First-principles data

Calculations on tetragonal ordered Mg0.2Cd0.8O (I4/m, #87) with MACE-MPA-0 (machine-learned potential) yield a formation energy from the elements of -1.45 eV/atom. Calculations on orthorhombic lutetium vanadium bismuth oxide (LuVBiO) (Pmma, #51) with SCAN+rVV10 (remark: doubtful: it includes the strain energy of another functional's geometry) yield a formation energy from the elements of -1.65 eV/atom. With MACE-MPA-0 (machine-learned potential), we obtain for orthorhombic CdMn2SSe2 (Imm2, #44) (remark: not the ground state) a formation energy from the elements of -0.52 eV/atom. With r2SCAN+SOC, we obtain for BaRh3Zn2 (P6/mmm) a formation energy from the elements of -0.35 eV/atom. With LAK, we obtain for orthorhombic titanium niobium germanide (Ti3Nb3Ge4) (Amm2, #38) (remark: doubtful: it includes the strain energy of another functional's geometry) a formation energy from the elements of -0.58 eV/atom. Calculations on trigonal intermetallic Pd2In3 (P-3m1, #164) with MACE-MPA-0 (machine-learned potential) yield a formation energy from the elements of -0.48 eV/atom. Experimentally, it has a formation enthalpy of -276.1 kJ/mol (powder, 320 K, tin solution calorimetry). Calculations on trigonal Zr2TiCN2 (P3m1, #156) with PBEsol yield a formation energy from the elements of -1.61 eV/atom. Calculations on tetragonal Ni7GeAs2 (I4/mmm, #139) with MACE-MPA-0 (machine-learned potential) yield a formation energy from the elements of -0.25 eV/atom. With r2SCAN+D3(BJ), we obtain for monoclinic hafnium vanadium selenide (HfVSe4) (P21/m, #11) (FM) (remark: doubtful: it includes the strain energy of another functional's geometry) a formation energy from the elements of -1.16 eV/atom. Calculations on MgLa2Cu3Al4 (P-4m2) with r2SCAN yield a formation energy from the elements of -0.36 eV/atom. With HSE06, we obtain for tetragonal intermetallic Mg3LaHf2 (P4/mmm, #123) (remark: doubtful: it relaxed to a cell whose proportions differ from the given one's by over 8%) a formation energy from the elements of 0.15 eV/atom. With WC, we obtain for CsNiBr3 (P63/mmc) (remark: doubtful: it includes the strain energy of another functional's geometry) a formation energy from the elements of -1.24 eV/atom. With r2SCAN, we obtain for rhombohedral tin sesquiselenide (R-3m, #166) (remark: doubtful: it includes the strain energy of another functional's geometry) a formation energy from the elements of -0.40 eV/atom. Calculations on inverse Heusler Fe2CoGe with PBEsol yield a formation energy from the elements of -0.19 eV/atom. Calculations on PbSe3 (P21/m) with HSE06 (remark: doubtful: it includes the strain energy of another functional's geometry) yield a formation energy from the elements of -0.18 eV/atom. Calculations on La4GeAsSe2 (Imma) (Imma order with 62% unlike pairs) with r2SCAN yield a formation energy from the elements of -1.92 eV/atom.